Formula & Symmetry & System & experiment & Method & Remark & Result \\
\hline
HfZr2SiS8 & P-4m2 & - & - & MACE-MPA-0 (machine-learned potential) & - & ΔEf -1.0 eV atom⁻¹ \\
Pb2SSe & R-3m & - & PbS0.5Se0.5 (alloy, Fm-3m): band gap 0.33 eV (300 K) & DFT-LDA & doubtful: the gap is so narrow that the bands may be crossed or inverted & computed lowest direct band-gap energy E_dir 0.043 eV \\
Cd2AsI & P3m1 & +4.5% shear strain between [0001] and [1-100] & - & DFT-LDA & - & strain energy per atom 0.546 meV atom⁻¹; σ_shear 0.120 GPa \\
LiPdAl2 & Fm-3m & - & - & GGA-PBE & - & lowest Γ-point phonon frequency excluding acoustic modes (imaginary reported as negative) 188.8 1/cm \\